Calculated properties

crystal; space group; case; theory; remark; result; experimental value
orthorhombic Li2GeSe3; Imm2, #44; -; r²SCAN; -; harmonic mean of the directional hole effective masses 0.936 m_e; -
triclinic C4H6N2O4; P-1, #2; at 1 GPa; r2SCAN+D3(BJ)-ATM; doubtful; harmonic mean of the directional hole effective masses 3.212 m_e; -
cubic CdS; F-43m, #216; -; SCAN; -; harmonic mean of the directional hole effective masses 0.336 m_e; CdS (P63mc): hole mass 0.8 m_e (density-of-states)
chalcopyrite CuGaS2; I-42d; -3% uniaxial strain along [110], other dimensions held; GLLB-SC; -; harmonic mean of the directional hole effective masses 0.467 m_e; unstrained CuGaS2 (I-42d): hole mass 0.69 m_e (single crystal, Hall-effect analysis)
C4H8N2S2; C2/c; at 4 GPa; PBEsol+D3(BJ); -; harmonic mean of the directional hole effective masses 2.030 m_e; -
orthorhombic Hg2Cu4SiGeS8; Amm2, #38; -; LAK; -; harmonic mean of the directional hole effective masses 0.457 m_e; -
monoclinic Sn2CoAu4S7; C2, #5; -; optB86b-vdW; "not the ground state; doubtful: the result may owe much to the strain of another method's geometry"; harmonic mean of the directional hole effective masses 4.600 m_e; -
cubic CdUSr2O6; Fm-3m, #225; -; HSE; doubtful; harmonic mean of the directional hole effective masses 1.054 m_e; -
rhombohedral LiTePSe; R3m, #160; -; mBJ; -; harmonic mean of the directional hole effective masses 0.080 m_e; -
NaYSn2O6; P4/mmm; on the lattice of NaLaSn2O6; r²SCAN; -; harmonic mean of the directional hole effective masses 1.690 m_e; -
tetragonal ordered Sn0.125Ge0.125Si0.75; I-4, #82; -1.2% isotropic strain within the (100) plane; r2SCAN-L; -; harmonic mean of the directional hole effective masses 0.208 m_e; -
cubic TaYZnSrO6; F-43m, #216; -; SCAN; -; harmonic mean of the directional hole effective masses 0.697 m_e; -
monoclinic Cd6S2Se3Te; Pm, #6; -; GLLB-SC; -; harmonic mean of the directional hole effective masses 0.310 m_e; -
tetragonal Bi2Ba5O2; P4/mmm, #123; -; r²SCAN; -; harmonic mean of the directional hole effective masses 0.213 m_e; -
tetragonal Pb5S2SeTe2; I4mm, #107; +1.6% isotropic strain within the (110) plane; LAK; -; "harmonic mean of the directional hole effective masses 0.405 m_e; E(ε) − E(0) 3.969 meV atom⁻¹; average in-plane normal stress (+ tensile, − compressive) 1.145 GPa"; -
orthorhombic LuOBr; Pmmn, #59; same cell size and shape as ScOBr; r2SCAN+rVV10+SOC; -; harmonic mean of the directional hole effective masses 0.747 m_e; -
monoclinic ordered Ga0.75Al0.25P; Cm, #8; -; DFT-LDA; -; harmonic mean of the directional hole effective masses 0.285 m_e; -
monoclinic RhCs3F6; C2/m, #12; -; GGA-PBEsol; doubtful; harmonic mean of the directional hole effective masses 9.290 m_e; -
urea phase I (CH4N2O); -; at 3 GPa; DFT-LDA; -; harmonic mean of the directional hole effective masses 3.722 m_e; -
rhombohedral Na2CsP; R-3m, #166; same cell size and shape as CsNa2As; GGA-PBEsol; doubtful: the gap is so narrow that the bands may be inverted; harmonic mean of the directional hole effective masses 0.215 m_e; -
cubic GaPtTiLi; F-43m, #216; -; DFT-LDA; doubtful; harmonic mean of the directional hole effective masses 1.081 m_e; -
trigonal ordered In0.5Al0.5As; P3m1, #156; -; WC; -; harmonic mean of the directional hole effective masses 0.108 m_e; -
C10H18; P21/c; at 2 GPa; SCC-DFTB+LJ (tight binding); doubtful; harmonic mean of the directional hole effective masses 2.202 m_e; -
tetragonal NdOI; P4/nmm, #129; -; HSE06+D3(BJ); -; "harmonic mean of the directional hole effective masses 0.656 m_e; maximum atom-resolved spin moment 2.898 μ_B"; -
dolomite (MgCaC2O6); -; +1.6% strain along the [11-20] axis, no transverse cell relaxation; r²SCAN; doubtful: two programs disagree under PBEsol; harmonic mean of the directional hole effective masses 4.449 m_e; -
C6H2B2Cl2O4; P-1; -; r2SCAN+D3(BJ); doubtful; harmonic mean of the directional hole effective masses 2.038 m_e; -
triclinic C6H18N8O6Se2; P-1, #2; -; OFR2; doubtful; harmonic mean of the directional hole effective masses 8.348 m_e; -
rhombohedral Sn3HfS7Se; R3m, #160; -2.4% isotropic strain within the (0001) plane; GGA-PBEsol; -; "harmonic mean of the directional hole effective masses 0.721 m_e; E(ε) − E(0) 8.136 meV atom⁻¹; average in-plane normal stress (+ tensile, − compressive) -2.362 GPa"; -
monoclinic HfPbSiO5; C2/c, #15; -0.75% isotropic strain within the (100) plane; r²SCAN; -; "harmonic mean of the directional hole effective masses 1.151 m_e; E(ε) − E(0) 1.789 meV atom⁻¹; average in-plane normal stress (+ tensile, − compressive) -2.525 GPa"; -
orthorhombic In2Sc3YN6; Amm2, #38; -3.6% biaxial strain parallel to (001), zero out-of-plane strain; rSCAN; -; "harmonic mean of the directional hole effective masses 0.701 m_e; E(ε) − E(0) 52.47 meV atom⁻¹; average in-plane normal stress (+ tensile, − compressive) -20.57 GPa"; -
triclinic Bi2SbAsS6Se2; P1, #1; -; TASK; -; harmonic mean of the directional hole effective masses 1.616 m_e; -
YS2; C2/m; -; r2SCAN+D3(BJ); -; harmonic mean of the directional hole effective masses 0.933 m_e; -